DFT results

Calculations on MgTe [F-43m] with DFT (PBE) yield a lattice constant a of 6.508 Å. In experiments on it, a = 6.42 Å (zincblende).
With DFT (PBEsol), we obtain for an iron atom occupying a nickel lattice site (next to 4 Co, 1 Ni and 6 Sn) in trigonal Sn4Ni4Co3 [P3m1, #156] (6.25% Fe substitution) a lattice constant a of 4.192 Å, a lattice constant c of 10.21 Å, a mean distance from the doped site to its 11 nearest neighbours of 2.708 Å and a change in volume per atom of 0.458 %.
With DFT (PBEsol), we obtain for B27-titanium monoboride a lattice constant a of 6.061 Å, a lattice constant b of 3.034 Å, a lattice constant c of 4.529 Å, a density of 4.680 g/cm³, a mean distance to the nearest neighbour of 2.070 Å and a shortest distance between two atoms of 1.804 Å. Experiment gives it a = 6.14, b = 3.06, c = 4.57 Å (polycrystal, Debye-Scherrer X-ray powder diffraction, on the paper's own axes) and a density of 4.5 g/cm³.
With DFT (PBEsol), we obtain for a two-dimensional (2D) nanosheet of Ta2PdS4Se2 a lattice constant a of 3.268 Å, a lattice constant b of 18.23 Å and a height between the outermost atoms of 3.811 Å.
With DFT (PBEsol), we obtain for orthorhombic InCuPI [I212121, #24] a lattice constant a of 5.729 Å, a lattice constant b of 6.000 Å and a lattice constant c of 12.15 Å.
With DFT (PBE), we obtain for Pd substituting for Pt in Pt [Fm-3m] (1 in 27) a lattice constant a of 3.965 Å, a mean distance from the doped site to its 12 nearest neighbours of 2.800 Å and a change in volume per atom of -0.094 %.
Calculations on orthorhombic Ni2Sr2SiGe [Pmm2, #25] with DFT (PBEsol) yield a lattice constant a of 3.997 Å, a lattice constant b of 4.617 Å and a lattice constant c of 6.929 Å.
With DFT (r2SCAN), we obtain for a fluorine atom occupying an oxygen lattice site in stishovite (silicon(IV) oxide) (substitution level 1/16) a lattice constant a of 4.257 Å, a lattice constant c of 2.698 Å, a mean distance from the doped site to its 3 nearest neighbours of 1.981 Å and a change in volume per atom of 4.482 %.
With DFT (PBE), we obtain for L11 PtCu [R-3m] a lattice constant a of 2.734 Å, a lattice constant c of 12.98 Å, a density of 15.34 g/cm³, a mean distance to the nearest neighbour of 2.678 Å and a shortest distance between two atoms of 2.678 Å. Experimentally, PtCu (R-3m) has a = 2.7, c = 12.9 Å (L1_1 (rhombohedral, ordered)). Experimentally, PtCu (rhombohedral mineral, R-3m) has a density of 15.63 g/cm³ (calculated from X-ray cell).
Calculations on TiMoAl6 [C2/m] with DFT (r2SCAN) yield a lattice constant a of 9.231 Å, a lattice constant b of 3.775 Å and a lattice constant c of 7.622 Å.
With DFT (PBEsol), we obtain for a zinc atom occupying an aluminum lattice site in trigonal AlBN2 [P3m1, #156] (substitution level 1/9) a lattice constant a of 2.839 Å, a lattice constant c of 4.717 Å, a mean distance from the doped site to its 4 nearest neighbours of 1.908 Å and a change in volume per atom of 0.244 %.
With DFT (PBE), we obtain for La6GaAs [P4/mmm] a lattice constant a of 4.908 Å and a lattice constant c of 9.800 Å.